* beta-silicon nitride, uniaxial strain ε = -1% along [1-100]: r2SCAN electron effective mass 0.49 m0 [lab value: Si3N4 (amorphous): electron mass = 0.5 m_e (film, approximate value)]
* SrCoSO (Cmcm, orthorhombic), lattice parameters set to BaCoSO values: PBE mean distance to the closest neighbouring atom 2.282 Å, average of the 10 shortest interatomic distances from the Sr site 3.110 Å
* Nb<sub>4</sub>VC<sub>5</sub> (R-3m, rhombohedral), (11-20)-plane biaxial strain: +1%: MACE-MPA-0 (machine-learned potential) mean atomic volume 11.1 Å^3/atom
* YLuTa<sub>2</sub>O<sub>8</sub> (P2, monoclinic): HSE06 calculated minimum vertical band gap 6.054 eV
* HfZrTi2O8 (P2): r2SCAN electron effective mass 2.40 m0
* 2H-aluminum nitride, uniaxially strained by +2% along [0001], zero transverse strain: PBEsol harmonic average of the effective mass of holes over crystal directions 0.722 m0, strain energy 4.517 meV per atom, uniaxial stress σ (positive in tension) 6.828 GPa
* MnPd<sub>4</sub> (I4/mmm, tetragonal): PET-OMat-S (machine-learned potential) softest optical mode frequency at q = 0 (negative if unstable) 82.66 1/cm
* W<sub>3</sub>CrN<sub>4</sub> (P3m1, trigonal), lattice parameters set to W<sub>3</sub>MoN<sub>4</sub> values: PBE (remark: doubtful) total magnetic moment per atom 0.24 μB per atom
* BaFCl (P4/nmm, tetragonal), (100)-plane biaxial strain: -1.5%: PBEsol static dielectric constant ε<sub>0</sub> 8.6
* LiHO (Pmc2<sub>1</sub>, orthorhombic): PBE+D3(BJ) electron effective mass 0.55 m0
* Sn3S2Se (P-3m1): PBEsol bulk modulus B<sub>0</sub> 59 GPa
* CoPd<sub>2</sub>Ni (P3m1, trigonal): LDA calculated E<sub>gap</sub> 0.00 eV
* Fe<sub>6</sub>PtPd<sub>5</sub> (P4/mmm, tetragonal), uniaxial strain ε = -2.4% along [100]: PBE mean atomic volume 13.7 Å^3/atom
* In<sub>2</sub>GaP<sub>2</sub>Sb (P3m1, trigonal): PBEsol bulk modulus B<sub>0</sub> 61 GPa
* Sn<sub>2</sub>Pt<sub>2</sub>S<sub>7</sub>Se (P3m1, trigonal), biaxially strained by -2.25% in the (0001) plane, cell otherwise fixed: LDA calculated minimum vertical band gap 1.217 eV
* Ga<sub>2</sub>AlAs<sub>3</sub> (Imm2, orthorhombic), uniaxial strain ε = +1.6% along [010]: LDA (VWN) calculated minimum vertical band gap 0.368 eV
* Ta2VMn (P2/m), -1% biaxial strain in the (001) plane: revPBE density of states N(E) averaged over approximately E<sub>F</sub> ± 0.2 eV 0.999 states/eV per atom, ⟨v<sub>F</sub>⟩ 3.673 10⁵ m/s
* Hf (Im-3m): PBE mean atomic volume 22.2 Å^3/atom [lab value: Hf (P63/mmc): volume = 22.35 Å³/atom (diffraction)]
* TiVO<sub>4</sub> (I-4m2, tetragonal), relaxed from the Pmn2_1 phase: r2SCAN heat of formation -2.93 eV/atom
* LaScGeI2, sheet, on the lattice of LaYGeI2: HSE03 (remark: doubtful) E<sub>vac</sub> − E<sub>CBM</sub> 4.23 eV
* LaYTa<sub>2</sub>O<sub>8</sub> (C2, monoclinic): PBEsol bulk modulus B<sub>0</sub> 152 GPa
* TiRu3Al6 (Amm2), at 10 GPa: rev-vdW-DF2 density of states N(E) averaged over approximately E<sub>F</sub> ± 0.2 eV 0.395 states/eV per atom
* NbW<sub>3</sub>O<sub>8</sub> (Cmmm, orthorhombic): PBE calculated E<sub>gap</sub> 0.00 eV
* Ir<sub>4</sub>C (Pm-3m, cubic): LDA (VWN) calculated E<sub>gap</sub> 0.00 eV